First-principles data

According to r2SCAN-L, cubic AgCu7 in Fm-3m has a mean atomic volume of 13 Å³ per atom.
According to rVV10, CrSe2 in Cmcm has a mean atomic volume of 20 Å³ per atom.
At the SevenNet-0 (machine-learned potential) level, orthorhombic nickel monogermanide shows a mean atomic volume of 14 Å³ per atom. As measured, NiGe (Pnma) has a volume of 13.40 Å³/atom (diffraction).
According to PBEsol, monoclinic In2SrBa2O6 in C2/m has a mean atomic volume of 19 Å³ per atom.
According to LDA, hexagonal InCu2Ag3 in P-6m2 has a mean atomic volume of 15 Å³ per atom.
At the r2SCAN+D3(BJ) level, rhombohedral LaH2Br in R-3m shows a mean atomic volume of 19 Å³ per atom.
At the PET-OMat-S (machine-learned potential) level, tetragonal NiFeHfSi2 in I-4m2 (-1.6% uniaxial deformation along [001]) shows a mean atomic volume of 13 Å³ per atom.
According to PBEsol, Ge5SSe3Te in R3m (at 6 GPa) has a mean atomic volume of 20 Å³ per atom.